Computed values

hybrid DFT (HSE06) run on Cs3Tb2DyS6 [C2/m] (remark: 4f levels left out) finished: calculated minimum direct band gap = 3.33 eV
DFT (r2SCAN) run on GaScZnO4 [Imma] finished: hole effective mass along a = 1.2 m0, hole effective mass along [001] = 2.6 m0, hole mass along the b-axis = 3.9 m0
DFT (r2SCAN) run on BiInPt6 [P4/mmm] finished: heat of formation = -0.24 eV atom⁻¹
DFT (r2SCAN) run on Ag8SiS6 [Pmn21] finished: volume = 19.9 Å3/atom; vs measured: Ag8SiS6 (Pna21): volume 19.59 Å³/atom (diffraction)
DFT (r2SCAN) run on Pt2Ca2Ba [I4/mmm] finished: Bader partial charge averaged over Ba sites = 1.22 e, Bader partial charge averaged over Ca sites = 1.25 e, Bader partial charge averaged over Pt sites = -1.86 e
DFT (r2SCAN) run on Sr3Co2O5Cl2 [Imm2] finished: mean Co spin magnetic moment including the spin polarization it induces = 3.4 μB
DFT (r2SCAN) run on FeLaGe2 [P-1] finished: stiffness matrix element C11 = 140 GPa, stiffness matrix element C12 = 57.6 GPa, stiffness matrix element C13 = 53.9 GPa, stiffness matrix element C22 = 141 GPa, stiffness matrix element C23 = 62.4 GPa, stiffness matrix element C33 = 135 GPa
DFT (r2SCAN) run on CsTlO2 [R-3m] finished: Bader partial charge averaged over Cs sites = 0.82 e, Bader partial charge averaged over Tl sites = 1.49 e, Bader partial charge averaged over O sites = -1.15 e